First-principles data

With DFT-HSE06, we obtain for ordered Cd0.5Zn0.5O (P-4m2, tetragonal) a calculated direct band gap of 1.421 eV.

With DFT (LDA), we obtain for boron nitride (BN) (F-43m, cubic) (uniaxial [111] strain of -1.5%) a calculated direct band gap of 8.674 eV. Measurements on BN (hexagonal (layered), P63/mmc) find a smallest direct gap of 6.42 eV (film, 300 K, photocurrent excitation spectroscopy).

With r²SCAN+rVV10, we obtain for As1 Br1 Mo1 (R3m, rhombohedral) (at 1 gigapascals) a calculated direct band gap of 0.958 eV.

Calculations on alpha-quartz silicon dioxide ((0001) in-plane biaxial strain of -2%) with HSE06@PBE yield a calculated direct band gap of 7.918 eV. As measured, unstrained SiO2 (P42/mnm) has an optical gap of 8.75 eV (single crystal, 290 K, optical absorption threshold).

With HSEsol, we obtain for SrHfO3 (Amm2) (at 10 GPa) a calculated direct band gap of 5.602 eV. As measured, SrHfO3 (Pnma) has a band gap of 6.1 eV (film, spectroscopic ellipsometry).

Calculations on SbTiNbO6 (P-1) with DFT-PBEsol yield a calculated direct band gap of 2.294 eV.

Calculations on ordered Ga0.25Al0.75Sb0.5As0.5 (Pm, monoclinic) with DFT-r2SCAN yield a calculated direct band gap of 0.686 eV.

With WC, we obtain for Ag1 As1 Ba1 (P63/mmc, hexagonal) (remark: doubtful: the gap is so narrow that the bands may be crossed or inverted) a calculated direct band gap of 0.070 eV.

With DFT-HSE06, we obtain for ordered Mg0.5Zn0.5O (Pmc21, orthorhombic) a calculated direct band gap of 3.865 eV. In the lab, Mg0.5Zn0.5O (alloy, P63mc) shows a band gap of 4.5 eV (film).

Calculations on 3C-SiC (F-43m) (at 2 GPa) with B3PW91 yield a calculated direct band gap of 6.205 eV. Experimentally, SiC (3C, F-43m) at ambient pressure has a smallest direct gap of 6.0 eV (298 K).

With HSE06@PBE, we obtain for ordered W0.5Mo0.5Se1.75Te0.25 (P3m1, trigonal) ((0001) in-plane biaxial strain of +1%) a calculated direct band gap of 1.765 eV.

Calculations on β-tellurium trioxide ((0001) in-plane biaxial strain of -4.5%) with DFT-PBE yield a calculated direct band gap of 1.319 eV.

With DFT-r2SCAN, we obtain for Pb2SnTiO6 (P4/mmm) a calculated direct band gap of 2.196 eV.

With HSE06@PBE, we obtain for ordered In0.5Ga0.5AlO3 (R3, rhombohedral) (uniaxial [0001] strain of +0.8%) a calculated direct band gap of 4.684 eV.

Calculations on CdAl2GeO6 (R3) with HSE06@PBE yield a calculated direct band gap of 4.276 eV.

With DFT (LDA), we obtain for Ge1 Hf3 O8 (P-4m2, tetragonal) (at the lattice parameters of Hf3ZrO8) a calculated direct band gap of 0.761 eV.

Calculations on Ba2 O6 Sn1 Ti1 (P4/mmm, tetragonal) with DFT-PBEsol yield a calculated direct band gap of 2.063 eV.

Calculations on Ba1 O6 Pb1 Sn2 (P4/mmm, tetragonal) with revTPSS yield a calculated direct band gap of 2.116 eV.

With HSE06@PBE, we obtain for LuAP (LuAlO3) (R3c, rhombohedral) a calculated direct band gap of 6.980 eV.

With DFT (LDA), we obtain for lead hafnate (PbHfO3) (R3m, rhombohedral) ((0001) in-plane biaxial strain of +2%) a calculated direct band gap of 2.915 eV. Experiment gives unstrained PbHfO3 (perovskite, Pbam) a band gap of 3.4 eV (optical measurement).

With DFT (LDA), we obtain for Bi4 Sb2 Te9 (C2/m, monoclinic) (remark: doubtful: the gap is so narrow that the bands may be crossed or inverted) a calculated direct band gap of 0.045 eV.

Calculations on Br2 F2 Li1 Sb1 (Pmn21, orthorhombic) with PBE+D3(BJ) yield a calculated direct band gap of 2.850 eV.

Calculations on ordered Si0.5Ge0.5O2 (I41md, tetragonal) (uniaxial [001] strain of +2%) with revPBE yield a calculated direct band gap of 2.666 eV.

Calculations on F1 H6 Na1 O6 Te1 (R3, rhombohedral) (uniaxial strain ∥ [0001]: -2.4%, transverse dimensions constant) with HSE06@PBE yield a calculated direct band gap of 5.737 eV.

Calculations on O4 Si1 Zr1 (Cmmm, orthorhombic) (at 3 gigapascals) with PBE0@PBE yield a calculated direct band gap of 4.220 eV.

With MS2, we obtain for B2S2Te (I41md) (-1.2% uniaxial strain along [110]) a calculated direct band gap of 2.319 eV.

Calculations on ordered YIn0.5Ga0.5O3 (P-6m2, hexagonal) with GW (G0W0@PBE) yield a calculated direct band gap of 4.128 eV.

Calculations on Cs1 Nb1 O6 W1 (Imma, orthorhombic) ((100) in-plane biaxial strain of +1.5%) with r²SCANh yield a calculated direct band gap of 4.042 eV.

Calculations on cadmium sulphide (CdS) (P63mc, hexagonal) (at the lattice parameters of CdSe) with DFT-r2SCAN yield a calculated direct band gap of 1.303 eV. Measurements on unstrained CdS (greenockite, P63mc) find a band gap of 2.4 eV.

With rSCAN, we obtain for cubic LaAlO3 (Pm-3m) (+2% biaxial strain in the (111) plane) a calculated direct band gap of 3.905 eV. Experiment gives unstrained LaAlO3 (R-3c) a band gap of 5.6 eV (single crystal, optical measurement).

Calculations on baddeleyite-type titania ((001) in-plane biaxial strain of +0.8%) with DFT-PBE yield a calculated direct band gap of 2.325 eV. Experimentally, unstrained TiO2 (anatase, I41/amd) has a smallest direct gap of 3.98 eV (experiment quoted from earlier work).

Calculations on montroydite (mercury(II) oxide) (Pnma, orthorhombic) with DFT-r2SCAN yield a calculated direct band gap of 1.721 eV.